Calculated properties

We ran rSCAN on VS2 [P42/mnm] (+3.38% shear strain between [001] and [110]) and found that its density of states within about 0.2 eV of the Fermi level is 0.831 states/eV per atom.
Experimentally, unstrained BiNbO4 (P-1) has a volume of 13.55 Å³/atom (diffraction). When BiNbO4 [Cmc21] (-1% uniaxial strain along [100]) is calculated with HSE06, the volume is 13.9 Å³/atom.
When LiLuNiGe [F-43m] is calculated with HSEsol, the mean electron mass is 0.43 m_e.
We ran r²SCAN on wadsleyite (magnesium orthosilicate) [#74] (external pressure of 20 GPa) and found that its longest distance from O to its first shell of neighbours is 1.977 Å and its change in volume is -8.913 %.
When Nb5MoCu4 [P4/mmm] is calculated with PBEsol, the density of states within about 0.2 eV of the Fermi level is 0.767 states/eV per atom.
When C₃H₉In [#86] (external pressure of 1.5 GPa) is calculated with vdW-DF-cx, the mean electron mass is 0.84 m_e.
When C6H6N4O2 (P-1) at ambient pressure is measured, the volume is 9.31 Å³/atom (153 K, diffraction). We ran HSE06+D3 on C₆H₆N₄O₂ [#2] (external pressure of 4 GPa) and found that its volume is 8.0 Å³/atom.
When Bi2Sb2Se3Te3 [Pm] is calculated with HSE06, the density of states within about 0.2 eV of the Fermi level is 0.086 states/eV per atom.
In experiments on TiNi3 (P63/mmc), the volume is 11.67 Å³/atom (diffraction). When TiNi3 [Pmmn] is calculated with vdW-DF-cx, the volume is 11.4 Å³/atom.
We ran r²SCAN on Ag₂FeCuSb₂O₈ [#81] (remark: without LO-TO splitting) and found that its top optical phonon is 698 cm-1.
We ran HSE06 on CeNiAl [P-62m] and found that its energy of formation is -0.62 eV/atom.
When Ir₃Co₄ [#71] is calculated with PBEsol, the longest distance from Co to its first shell of neighbours is 2.606 Å.
We ran HISS on ScPtCo₂ [#123] (++−− spin pattern) and found that its net moment is 0.00 μB/atom.
We ran HISS on Nb₆MnAl [#200] (remark: without LO-TO splitting) and found that its top optical phonon is 325 cm-1.
We ran HSE06 on PbMg₅Se₄Te₂ [#156] and found that its calculated smallest direct gap is 2.234 eV and its hole mass (harmonic mean over directions) is 0.522 m_e.
When Y₂ScGaN₄ [#25] is calculated with LDA (remark: doubtful: it includes the strain energy of another functional's geometry), the energy of formation is -1.83 eV/atom.
We ran HSE06 on Tl₂SiS₃ [#12] and found that its volume is 28.3 Å³/atom.
We ran PET-OMat-S (machine-learned potential) on TaMoAsP [#44] and found that its bulk modulus is 189 GPa.
When MoZrVTe₆ [#8] is calculated with rVV10, the density of states within about 0.2 eV of the Fermi level is 0.543 states/eV per atom.
When anatase titanium dioxide ((001) in-plane biaxial strain of -1%) is calculated with GFN1-xTB (tight binding), the energy relative to the unstrained cell is 1.402 meV/atom and the mean in-plane stress, positive in tension is -2.188 GPa.
We ran rev-vdW-DF2 on Pt₅Se₆Te₄ [#164] (remark: doubtful: it includes the strain energy of another functional's geometry) and found that its energy of formation is -0.30 eV/atom.
We ran r2SCANh on MoPt₂Se₅Te [#8] and found that its calculated smallest direct gap is 0.522 eV.
When W₂Se [#12] is calculated with PBEsol, the volume is 17.6 Å³/atom.
When Co₄AgRu₅ [#123] (uniaxially strained by -1% along [100]) is calculated with HSE06, the density of states within about 0.2 eV of the Fermi level is 0.425 states/eV per atom, the spin polarisation near the Fermi level is -7.22 % and the largest spin moment on one atom is 2.181 μB.
We ran PET-OMat-S (machine-learned potential) on CsNa2As [R-3m] and found that its bulk modulus is 11 GPa.
We ran r²SCAN on Co₂C (dicobalt carbide) [#58] (uniaxially strained by -0.75% along [100]) (remark: doubtful: the average over energy may be far from the value at the Fermi level itself, and can even change the other way) and found that its density of states within about 0.2 eV of the Fermi level is 0.874 states/eV per atom.
When Pb₂AlTaO₆ [#123] is calculated with SevenNet-l3i5 (machine-learned potential) (remark: without LO-TO splitting), the top optical phonon is 703 cm-1.
We ran PBEsol on Co3Ni3Sn2 [Pm] and found that its mean distance from the Ni site to its 12 nearest neighbours is 2.600 Å.
When C₄H₁₀N₂S₄ [#14] (external pressure of 8 GPa) is calculated with r2SCAN+D3(BJ) (remark: doubtful: the k-mesh, or the interpolation on it, may be too coarse), the lattice constant a is 3.023 Å, the lattice constant b is 9.672 Å, the lattice constant c is 11.79 Å, the density is 2.072 g/cm³ and the change in volume is -29.69 %.
When WPt₂Se₄STe [#8] is calculated with r²SCAN, the energy of formation is -0.28 eV/atom.
We ran PBEsol on ZrRh₂Ga [#225] and found that its density is 9.960 g/cm³, its mean distance to the nearest neighbour is 2.708 Å, its lattice constant a is 6.254 Å and its mean distance from the Rh site to its 8 nearest neighbours is 2.708 Å.
When FeCoNi [#38] is calculated with SevenNet-l3i5 (machine-learned potential) (remark: without LO-TO splitting), the top optical phonon is 249 cm-1.